## LuN (lutetium(III) nitride) (Fm-3m, #225)
HSE06 results
computed band gap: 0.85 eV
lab value: band gap 1.6 eV (rock-salt)

## TiPdAs (Pnma, #62)
HSE06 results
computed band gap: 0.00 eV

## ThNF (thorium nitride fluoride) (R-3m, #166)
HSE06 results
computed band gap: 3.29 eV
lab value: band gap 3.0 eV (approximate experimental value)

## Na10Se4S (I4/m)
HSE06 results
computed band gap: 3.13 eV

## Cs₂K(CO₃)₂ (C2/m, #12)
HSE06 results
computed band gap: 0.05 eV

## YIrAl5 (P4/mmm)
r2SCAN results
computed band gap: 0.00 eV

## Ho2Be2SiO7 (P-421m)
HSE06 results
remark: 4f levels left out
computed band gap: 6.90 eV

## NiCuSn2 (P-3m1)
r2SCAN results
computed band gap: 0.00 eV